PtGeSSe (P4mm) was studied in DFT-PBEsol, where its electronic density of states near the Fermi level (within about 0.4 eV) equals 0.381 states/eV per atom.
Co₆MnO₈ (R3̄m) was studied in DFT-PBEsol, where its electronic density of states near the Fermi level (within about 0.4 eV) equals 1.026 states/eV per atom, its spin polarization near the Fermi level equals 2.57 % and its largest atomic spin magnetic moment equals 2.770 Bohr magnetons.
In the lab, Mn0.50Zn0.50 (alloy, β1, CsCl type, Pm-3m) shows an ordered moment of 3.4 μB (for Mn, canted, total Mn moment, neutron diffraction). B2 MnZn (Pm3̄m) was studied in RPBE, where its electronic density of states near the Fermi level (within about 0.4 eV) equals 0.569 states/eV per atom and its largest atomic spin magnetic moment equals 3.415 Bohr magnetons.
Within DFT-PBEsol, cubic perovskite SrCoO3 (Pm-3m) (no spin) (remark: doubtful) is found to have an electronic density of states near the Fermi level (within about 0.4 eV) of 1.294 states/eV per atom.
Within RPBE+D3, Ga4Al2N5Sb (Pm) (remark: doubtful) is found to have an electronic density of states near the Fermi level (within about 0.4 eV) of 0.104 states/eV per atom.
Within DFT-PBE, Ti₃Rh₅ (Pbam) is found to have an electronic density of states near the Fermi level (within about 0.4 eV) of 0.541 states/eV per atom.
TiMo₃Co₈ (P4̄m2) was studied in DFT-PBE, where its electronic density of states near the Fermi level (within about 0.4 eV) equals 1.593 states/eV per atom, its spin polarization near the Fermi level equals -12.63 % and its largest atomic spin magnetic moment equals 0.561 Bohr magnetons.
Ag₅CuSn₆ (P3̄m1) (-1% biaxial strain in the (0001) plane) was studied in PBE+D3(BJ), where its electronic density of states near the Fermi level (within about 0.4 eV) equals 0.352 states/eV per atom and its average in-plane normal stress (+ tensile, − compressive) equals -1.420 GPa.
Al3B5Sb8 (P3m1) was studied in PBE+D3, where its electronic density of states near the Fermi level (within about 0.4 eV) equals 0.366 states/eV per atom.
Within DFT-PBEsol, Zr₂Fe₃Ga (P6₃/mmc) is found to have an electronic density of states near the Fermi level (within about 0.4 eV) of 0.710 states/eV per atom, a spin polarization near the Fermi level of 2.78 % and a largest atomic spin magnetic moment of 1.485 Bohr magnetons.
Pt₂SSe₃ (P1̄) was studied in DFT-PBE, where its electronic density of states near the Fermi level (within about 0.4 eV) equals 0.229 states/eV per atom.
Ti₂CrN₃ (C2/m) was studied in DFT-PBEsol, where its electronic density of states near the Fermi level (within about 0.4 eV) equals 0.460 states/eV per atom, its spin polarization near the Fermi level equals -7.54 %, its Hill shear modulus equals 183.3 GPa, its VRH Young's modulus equals 455.6 GPa, its largest atomic spin magnetic moment equals 1.502 Bohr magnetons and its Poisson's ratio (Hill) equals 0.243.
Within DFT-PBE, Co₂AgPd (P6̄m2) (+1.6% uniaxial strain along [1-100]) is found to have an electronic density of states near the Fermi level (within about 0.4 eV) of 1.129 states/eV per atom, a spin polarization near the Fermi level of -73.51 %, a largest atomic spin magnetic moment of 1.946 Bohr magnetons, a strain energy Es of 1.950 meV atom⁻¹ and a tension-positive uniaxial stress of 2.766 GPa.
Within rev-vdW-DF2, TaC (P3m1) is found to have an electronic density of states near the Fermi level (within about 0.4 eV) of 0.405 states/eV per atom.
Within vdW-DF-C09, Ti₃Nb₂Al₃ (P6₃/mcm) (-0.75% biaxial strain in the (10-10) plane) is found to have an electronic density of states near the Fermi level (within about 0.4 eV) of 0.863 states/eV per atom.
Within GFN1-xTB (tight binding), NbTi3O8 (C2/m) (-2.4% biaxial strain in the (001) plane) is found to have an electronic density of states near the Fermi level (within about 0.4 eV) of 0.385 states/eV per atom, a strain energy Es of 7.825 meV atom⁻¹ and an average in-plane normal stress (+ tensile, − compressive) of -5.724 GPa.
As measured, Fe (γ (fcc), Fm-3m) has an ordered moment of 0.7 μB (for Fe, approximate, metastable γ-Fe at low temperature). Fe (I4/mmm) was studied in DFT-PBEsol, where its electronic density of states near the Fermi level (within about 0.4 eV) equals 1.319 states/eV per atom and its largest atomic spin magnetic moment equals 1.209 Bohr magnetons.
Within DFT-PBE, Ru₃IrCo₃ (P3m1) is found to have an electronic density of states near the Fermi level (within about 0.4 eV) of 1.118 states/eV per atom, a spin polarization near the Fermi level of -13.49 % and a largest atomic spin magnetic moment of 1.728 Bohr magnetons.
Mo2Re2S5Se3 (Pm) (+1.6% uniaxial strain along [010], other dimensions held) was studied in PBE+D3(BJ), where its electronic density of states near the Fermi level (within about 0.4 eV) equals 0.460 states/eV per atom, its strain energy Es equals 2.203 meV atom⁻¹ and its tension-positive uniaxial stress equals 2.354 GPa.
Within MS2, Ti₂NbW₃Al₁₀ (P4mm) is found to have an electronic density of states near the Fermi level (within about 0.4 eV) of 0.480 states/eV per atom.
Within DFT-PBE, WCrO4 (Cmmm) (+1.5% uniaxial strain along [001], other dimensions held) is found to have an electronic density of states near the Fermi level (within about 0.4 eV) of 0.206 states/eV per atom, a largest atomic spin magnetic moment of 2.719 Bohr magnetons, a strain energy Es of 2.015 meV atom⁻¹ and a tension-positive uniaxial stress of 4.257 GPa.
Zr₄NbO₁₀ (Immm) was studied in DFT-r2SCAN, where its electronic density of states near the Fermi level (within about 0.4 eV) equals 0.320 states/eV per atom.
Cr₂CN (R3̄m) (spins alternating (0001) planes) was studied in DFT-PBE (remark: doubtful), where its electronic density of states near the Fermi level (within about 0.4 eV) equals 0.807 states/eV per atom.
Measurements on MnTe2 (Pa-3) find an ordered moment of 4.28 μB (for Mn, at 4 K). MnTe₂ (Pa3̄) was studied in DFT (LDA), where its electronic density of states near the Fermi level (within about 0.4 eV) equals 0.943 states/eV per atom, its spin polarization near the Fermi level equals -79.61 % and its largest atomic spin magnetic moment equals 1.164 Bohr magnetons.